First-principles data

1. MgNiTi<sub>2</sub>O<sub>6</sub> (R3), pressure: 2.5 GPa: rigid-ion Morse (force field) volume 10.3 Å³ per atom
2. Ni<sub>5</sub>AuZn<sub>6</sub> (Pmmm), +1% equibiaxial strain in (100): SevenNet-0 (machine-learned potential) (remark: doubtful: it relaxed to a cell whose proportions differ from the given one's by over 8%) volume 12.8 Å³ per atom
3. cubic tungstia, -2% uniaxial deformation along [110]: r²SCAN volume 13.7 Å³ per atom [expt.: unstrained WO3 (P21/c): volume = 13.22 Å³/atom (diffraction)]
4. PbGe<sub>9</sub> (Imm2): RPBE volume 26.4 Å³ per atom
5. BaCoFeAs<sub>2</sub> (I-4m2), +2% equibiaxial strain in (001): GGA-PBEsol volume 19.3 Å³ per atom
6. V<sub>3</sub>Ge (Pm-3m): PET-OMat-S (machine-learned potential) volume 13.7 Å³ per atom [expt.: V3Ge (Pm-3n): volume = 13.69 Å³/atom (diffraction)]
7. NaBiO2 (R-3m), +4.5% biaxial strain in the (10-10) plane: GGA-PBE volume 16.6 Å³ per atom [expt.: unstrained NaBiO2 (C2/c): volume = 15.60 Å³/atom (diffraction)]
8. Co<sub>8</sub>InO<sub>13</sub> (R-3): PBE+U volume 11.0 Å³ per atom
9. Re<sub>3</sub>Fe<sub>3</sub>Pt<sub>2</sub> (Amm2): GGA-PBEsol volume 13.2 Å³ per atom
10. Na12Au2CuAgO8 (Amm2), -2% biaxial strain in the (001) plane: PET-OMat-S (machine-learned potential) volume 17.7 Å³ per atom
11. ordered InGa<sub>0.5</sub>Al<sub>0.5</sub>O<sub>3</sub> (Cm): SevenNet-0 (machine-learned potential) volume 11.7 Å³ per atom
12. Ga<sub>2</sub>CS (R3m), -2% uniaxial deformation along [0001]: MACE-MPA-0 (machine-learned potential) volume 15.7 Å³ per atom
13. ZnPtF<sub>6</sub> (R-3m): GGA-PBEsol (remark: doubtful) volume 17.6 Å³ per atom [expt.: ZnPtF6 (R-3): volume = 12.37 Å³/atom (diffraction)]
14. RhPtPb4 (Cmme): GGA-PBE volume 23.7 Å³ per atom
15. Ni2InSb (Immm), at 6 GPa: GGA-PBE volume 15.7 Å³ per atom
16. CsRb (P4/mmm), -1.2% biaxial strain in the (001) plane: SevenNet-l3i5 (machine-learned potential) volume 101.0 Å³ per atom
17. SnTeO4 (Cmmm): GGA-PBE volume 13.6 Å³ per atom
18. Sn3SeTe2 (C2/m): r²SCAN volume 30.6 Å³ per atom
19. TiVCu<sub>3</sub>Cd<sub>3</sub> (P4mm): SevenNet-0 (machine-learned potential) (remark: doubtful: it relaxed to a cell whose proportions differ from the given one's by over 8%) volume 16.2 Å³ per atom
20. Li<sub>2</sub>AuSn (F-43m), pressure: 1.5 GPa: PET-OMat-S (machine-learned potential) volume 17.0 Å³ per atom [expt.: Li2AuSn (F-43m) at ambient pressure: volume = 16.68 Å³/atom (diffraction)]
21. Pd<sub>2</sub>Au (Cmcm), pressure: 8 GPa: GGA-PBEsol volume 14.8 Å³ per atom
22. Co (Fm-3m): LDA volume 10.0 Å³ per atom [expt.: volume = 11.13 Å³/atom (diffraction)]
23. HfZrTi2N4 (Cmme): GGA-PBE volume 10.9 Å³ per atom
24. Pd<sub>2</sub>NiZn (Pmm2): LDA volume 12.8 Å³ per atom
25. SiGa (P6<sub>3</sub>mc), pressure: 2 GPa: GGA-PBEsol volume 20.2 Å³ per atom
26. Hf<sub>3</sub>Nb<sub>2</sub>N<sub>5</sub> (R-3m), pressure: 3 GPa: MACE-MPA-0 (machine-learned potential) volume 11.3 Å³ per atom
27. AuAlTe<sub>2</sub> (P3m1): BLYP volume 35.5 Å³ per atom
28. ordered Zr<sub>0.25</sub>Ti<sub>0.75</sub>Si<sub>0.5</sub>Ge<sub>0.5</sub> (Pmmm): PET-MAD-S 1.6 (machine-learned potential) volume 16.1 Å³ per atom
29. Ti<sub>3</sub>Ta<sub>3</sub>Al<sub>2</sub>C<sub>4</sub> (P-3m1): GGA-PBE volume 13.1 Å³ per atom
30. LaSbTe (P4/nmm), -0.8% equibiaxial strain in (110): PET-OMat-S (machine-learned potential) volume 31.0 Å³ per atom
31. 1T-niobium(IV) selenide (P-3m1), -3% equibiaxial strain in (0001): PBE+D3(BJ) volume 19.8 Å³ per atom [expt.: unstrained NbSe2 (P-6m2): volume = 22.24 Å³/atom (diffraction)]
32. ordered Mg<sub>0.5</sub>Zn<sub>0.5</sub>Se (P-4m2): GGA-PBE volume 25.2 Å³ per atom